How well do first-principles methods describe C30H36Br2N2O4 (P-1)?

Volume: calculated: r²SCAN+rVV10 9.12 Å³/atom; r²SCAN+D3(BJ) 9.213 Å³/atom; SevenNet-0+D3(BJ) (machine-learned potential) 9.035 Å³/atom; PET-OMAD-S+D3(BJ) (machine-learned potential) 8.907 Å³/atom; HSE06+D3 9.351 Å³/atom; rVV10 9.156 Å³/atom; r²SCAN+D4 9.292 Å³/atom; LDA 8.451 Å³/atom | lab: 9.52 Å³/atom (153 K, diffraction)